With HISS, we obtain for hexagonal Pd2Si in P-62m, #189 (-1% biaxial strain in the (11-20) plane) an average volume per atom of 13.8 Å³/atom. In experiments on unstrained Pd2Si (P-62m), the volume is 13.94 Å³/atom (diffraction).